Simulation summary

wurtzite ZnO, +3% biaxial strain in the (0001) plane by DFT-PBEsol → theoretical E_g^dir 0.748 eV [experimental value: unstrained ZnO (P63mc): band gap 3.34 eV]
TaBiCa2O6 in No. 87 by DFT (LDA) → volume 13.6 A^3/atom
ordered Hf0.5Zr0.5O2 in No. 14 by BLYP → formation energy per atom -3.67 eV/atom
Sn3Ge4Te7 in C2/m by PET-OMat-S (machine-learned potential) → volume 29.5 A^3/atom
Zr4C3N in R-3m by vdW-DF2 → theoretical energy band gap 0.00 eV
Cd5SSe2Te2 in R3m, -3% biaxial strain in the (0001) plane by DFT-PBE → volume 30.4 A^3/atom
Mg4PbSeTe4 in No. 160 by r2SCAN+rVV10 → average electron effective mass 0.72 mₑ
ordered Ca0.5Sr0.5O2 in No. 97 by DFT-r2SCAN → volume 12.6 A^3/atom
Sn3HfO8 in No. 21, -1.5% biaxial strain in the (001) plane by DFT-PBEsol → volume 13.7 A^3/atom
Th2P2SeS in No. 11, at 4 GPa by MACE-MPA-0 (machine-learned potential) → volume 21.3 A^3/atom
NiRuGe4 in No. 166 by DFT-PBEsol → volumetric mass density 7.828 g cm⁻³, nearest-neighbor distance averaged over all atoms 2.468 Å, cell length a 4.053 Å, lattice parameter c 20.14 Å, mean distance between the germanium site and the 10 closest atoms 2.726 Å
TiBaO3 in No. 38, +2.4% biaxial strain in the (001) plane by rigid-ion Morse (force field) (remark: doubtful) → strain energy 15.22 meV/atom, direction-averaged in-plane stress σ_ip (positive for tension) 7.621 GPa
Sb2SeTe2 in No. 160, +0.5% uniaxial strain along [1-100] by DFT-HSE06 → theoretical E_g^dir 0.308 eV [experimental value: unstrained Sb2SeTe2 (alloy, R-3m): band gap 0.42 eV (98 K, FTIR)]
wüstite (FeO), -1% biaxial strain in the (001) plane by LAK → near-Fermi-level density of states (DOS, window half-width ≈ 0.2 eV) 0.558 states/eV per atom, average v_F 3.530 10⁵ m/s, degree of spin polarisation around E_F -99.99 %, maximum spin magnetic moment on a single atom 3.694 μB [experimental value: FeO (Fm-3m): ordered moment 4.03 μB (for Fe, for the composition Fe₀.₉₉O, at 8 K, by neutron diffraction, on a powder)]
sulvanite-type Cu3TaS4 in P-43m by PET-OMat-S (machine-learned potential) → volume 21.1 A^3/atom
Pb2RbCsCl6 in No. 123 by MACE-MPA-0+D3(BJ) (machine-learned potential) → Hill shear modulus 9.62 GPa, Young's modulus E in the Hill approximation 25.37 GPa, c11 51.35 GPa, c12 9.84 GPa, c13 9.01 GPa, c33 51.10 GPa
TaHfC2 in No. 166 by PW91 → formation energy per atom -0.92 eV/atom
tetragonal LaC2 in I4/mmm, at 2 GPa by SevenNet-0 (machine-learned potential) → lowest optical phonon frequency at Γ (imaginary shown as negative) 192.8 cm⁻¹
ordered Hg0.5Zn0.5S in No. 156 by DFT-PBEsol → bulk elastic modulus 66 GPa
AlTiBi2O6 in No. 146 by PET-OMat-S (machine-learned potential) → bulk elastic modulus 109 GPa
Al2YTiO6 in No. 121 by DFT-PBE (remark: doubtful: it includes the strain energy of another functional's geometry) → formation energy per atom -2.91 eV/atom
FeCo2 in C2/m, -1.5% biaxial strain in the (001) plane by PW91 → near-Fermi-level density of states (DOS, window half-width ≈ 0.2 eV) 0.886 states/eV per atom, degree of spin polarisation around E_F -56.16 %, maximum spin magnetic moment on a single atom 2.506 μB
baddeleyite-type HfO2, at 9 GPa by WC (remark: doubtful) → hole conductivity effective mass (directional harmonic mean) 1.415 mₑ
MoWS3Se in No. 156, -1.5% uniaxial strain along [0001] by PBE+D3(BJ) (remark: doubtful) → mean electronic dielectric constant ε_∞ 13.09, directionally averaged long-wavelength refractive index 3.618